Mo$_2$Rh (space group Fm$\bar{3}$m), at p = 3 GPa by PBEsol → near-Fermi-level density of states (DOS, window half-width ≈ 0.2 eV) 1.065 states/eV per atom, average Fermi velocity 3.886 10⁵ m/s
In3Ga2AlAs6 (space group Cm) by r2SCAN → mean bond length between the As site and its 4 nearest neighbours 2.552 Å
GeSi4C5 (space group P3m1) by GFN1-xTB (tight binding) → elastic stiffness constant C$_{13}$ 80.67 GPa, elastic stiffness constant C$_{33}$ 436.0 GPa, elastic stiffness constant C$_{44}$ 111.2 GPa
MnTa$_2$Fe (space group P4/mmm) by r2SCAN+rVV10 → net spin moment 0.21 μB/atom
ZnGeCl$_6$ (space group R$\bar{3}$) by MACE-MPA-0 (machine-learned potential) → cell volume per atom 23.5 A^3/atom
CoNi$_3$Si$_8$ (space group Cmmm), under uniaxial strain of -0.8% in the [010] direction by PBEsol → longest Ni–X distance (X = first-shell neighbor) 2.338 Å, average Poisson strain 0.314 %
GaAl$_3$Sb$_4$ (space group I$\bar{4}$2m) by LDA → ΔE relative to the P$\bar{4}$m2 configuration 0.719 meV atom⁻¹
Bi$_2$O$_2$Te (bismuth oxytelluride) (space group I4/mmm) by PBE → cell volume per atom 20.8 A^3/atom
MgCd$_2$SnO$_4$ (space group Amm2) by HSE06@PBE → theoretical bandgap 1.46 eV
MgCdS10 (space group C2/m) by GLLB-SC (remark: doubtful) → conduction-band effective mass 0.74 m0
In$_2$PSb (space group P$\bar{4}$m2) by SevenNet-l3i5 (machine-learned potential) → incompressibility 44 GPa
Li8SnO6 (space group R-3), -1% biaxial strain in the (10-10) plane by PET-OMat-S (machine-learned potential) → cell volume per atom 8.9 A^3/atom [measured: unstrained Li8SnO6 (R-3): volume 8.77 Å³/atom (diffraction)]
Cu2SSe (space group P-6m2) by HSE06 → theoretical bandgap 0.00 eV
CoNi$_2$SO$_6$ (space group R3) by PBE → calculated density 5.198 g/cm^3, average nearest-neighbor distance 1.816 Å, cell length a 4.943 Å, mean bond length between the S site and its 6 nearest neighbours 1.762 Å
Fe2SeTe (space group P-6m2) by PBEsol → near-Fermi-level density of states (DOS, window half-width ≈ 0.2 eV) 0.989 states/eV per atom, largest local magnetic moment (spin contribution) 1.672 Bohr magnetons
SnTe, sheet, +0.75% uniaxial strain in its plane, at right angles to a shortest lattice vector by HSE06@PBE (remark: doubtful: the k-points may have missed a band edge, or a crossing of bands) → E$_{vac}$ − E$_{CBM}$ 3.21 eV